Q: What does DFT-r2SCAN give for Cu<sub>7</sub>Cd (Fm-3m)?
A: The lattice constant a is 7.384 angstrom, the volumetric mass density is 9.195 g/cm3, the average nearest-neighbor distance ⟨d<sub>NN</sub>⟩ is 2.611 angstrom, the shortest Cd–X distance (X in the first shell) is 2.611 angstrom and the d<sub>max</sub> from Cd to its first coordination shell is 2.611 angstrom.

Task: estimate the DFT-HSE06 result for Na2AuGaF6 (C2/m) (-1% biaxial strain in the (100) plane).
Answer: lattice constant a 7.050 angstrom, cell length b 8.710 angstrom, c-axis length 5.487 angstrom, volumetric mass density 4.844 g/cm3, average nearest-neighbor distance ⟨d<sub>NN</sub>⟩ 1.988 angstrom and shortest Na–X distance (X in the first shell) 2.263 angstrom

Experimentally, unstrained Ba3Cr2O8 (hexagonal, R-3m) has a density of 5.25 g/cm³ (298 K). Experimentally, unstrained Ba3Cr2O8 (rhombohedral R-3m, hexagonal axes) has a = 5.742, c = 21.387 Å (300 K, hexagonal setting, powder neutron diffraction).
Q: What does DFT-r2SCAN give for Ba<sub>3</sub>Cr<sub>2</sub>O<sub>8</sub> (R-3m) (ε<sub>biax</sub> = +2.25% in the (10-10) plane)?
A: The lattice constant a is 5.683 angstrom, the c-axis length is 21.86 angstrom, the volumetric mass density is 5.136 g/cm3, the average nearest-neighbor distance ⟨d<sub>NN</sub>⟩ is 1.931 angstrom, the shortest Ba–X distance (X in the first shell) is 2.672 angstrom and the d<sub>max</sub> from Ba to its first coordination shell is 2.980 angstrom.

Task: estimate the DFT-r2SCAN result for Sn4GeSi3 (P3m1) (at 1 GPa).
Answer: lattice constant a 4.183 angstrom, c-axis length 14.21 angstrom, volumetric mass density 4.872 g/cm3, average nearest-neighbor distance ⟨d<sub>NN</sub>⟩ 2.551 angstrom, shortest Sn–X distance (X in the first shell) 2.581 angstrom and d<sub>max</sub> from Sn to its first coordination shell 2.718 angstrom

Task: estimate the DFT-HSE06 result for Ag2YGaGeO6 (C2) (at 3 GPa).
Answer: lattice constant a 5.307 angstrom, cell length b 9.249 angstrom, c-axis length 6.214 angstrom, volumetric mass density 5.959 g/cm3, average nearest-neighbor distance ⟨d<sub>NN</sub>⟩ 1.975 angstrom and shortest Ge–X distance (X in the first shell) 1.866 angstrom

Task: estimate the DFT-r2SCAN result for Sr<sub>2</sub>PtCu (P6<sub>3</sub>/mmc).
Answer: lattice constant a 4.363 angstrom, c-axis length 15.60 angstrom, volumetric mass density 5.604 g/cm3, average nearest-neighbor distance ⟨d<sub>NN</sub>⟩ 2.847 angstrom, shortest Pt–X distance (X in the first shell) 2.519 angstrom and d<sub>max</sub> from Pt to its first coordination shell 2.519 angstrom

In experiments on C16H8N2 (P-1), a = 3.798, b = 8.391, c = 9.099 Å (103 K, X-ray diffraction, on the paper's own axes).
Q: What does HSE06+D3 give for C<sub>16</sub>H<sub>8</sub>N<sub>2</sub> (P-1) (under 3 GPa pressure)?
A: The lattice constant a is 3.557 angstrom, the cell length b is 7.995 angstrom, the c-axis length is 8.738 angstrom, the volumetric mass density is 1.627 g/cm3, the average nearest-neighbor distance ⟨d<sub>NN</sub>⟩ is 1.166 angstrom and the shortest N–X distance (X in the first shell) is 1.155 angstrom.

Task: estimate the DFT-r2SCAN result for Co<sub>2</sub>Ni<sub>2</sub>CuAl<sub>5</sub> (P2/m).
Answer: lattice constant a 6.404 angstrom, cell length b 2.823 angstrom, c-axis length 6.503 angstrom, volumetric mass density 6.127 g/cm3, average nearest-neighbor distance ⟨d<sub>NN</sub>⟩ 2.462 angstrom and conventional unit-cell parameter β 90.90 deg

Q: What does DFT-PBEsol give for MoRu5Si4 (P4/mmm)?
A: The lattice constant a is 2.884 angstrom, the c-axis length is 15.25 angstrom, the volumetric mass density is 9.340 g/cm3 and the average nearest-neighbor distance ⟨d<sub>NN</sub>⟩ is 2.505 angstrom.

Task: estimate the DFT-r2SCAN result for Pt<sub>4</sub>Ag<sub>3</sub>Sn (I4/mmm) (ε<sub>biax</sub> = -2.4% in the (110) plane).
Answer: lattice constant a 4.156 angstrom, c-axis length 15.04 angstrom, volumetric mass density 15.65 g/cm3, average nearest-neighbor distance ⟨d<sub>NN</sub>⟩ 2.788 angstrom, shortest Ag–X distance (X in the first shell) 2.778 angstrom and d<sub>max</sub> from Ag to its first coordination shell 3.019 angstrom

In the lab, unstrained Sr3V2O8 (trigonal R-3m) shows a = 5.622, c = 20.115 Å (300 K, powder XRD).
Q: What does DFT-HSE06 give for palmierite-type Sr<sub>3</sub>V<sub>2</sub>O<sub>8</sub> (ε<sub>biax</sub> = +1% in the (10-10) plane)?
A: The lattice constant a is 5.617 angstrom, the c-axis length is 20.26 angstrom, the volumetric mass density is 4.392 g/cm3, the average nearest-neighbor distance ⟨d<sub>NN</sub>⟩ is 1.883 angstrom, the shortest O–X distance (X in the first shell) is 1.684 angstrom and the d<sub>max</sub> from O to its first coordination shell is 1.710 angstrom.

Q: What does r2SCAN+D3(BJ) give for AgS<sub>2</sub>TaO<sub>7</sub> (Cmcm)?
A: The lattice constant a is 10.80 angstrom, the cell length b is 7.692 angstrom, the c-axis length is 7.167 angstrom, the volumetric mass density is 5.185 g/cm3, the average nearest-neighbor distance ⟨d<sub>NN</sub>⟩ is 1.687 angstrom and the shortest O–X distance (X in the first shell) is 1.491 angstrom.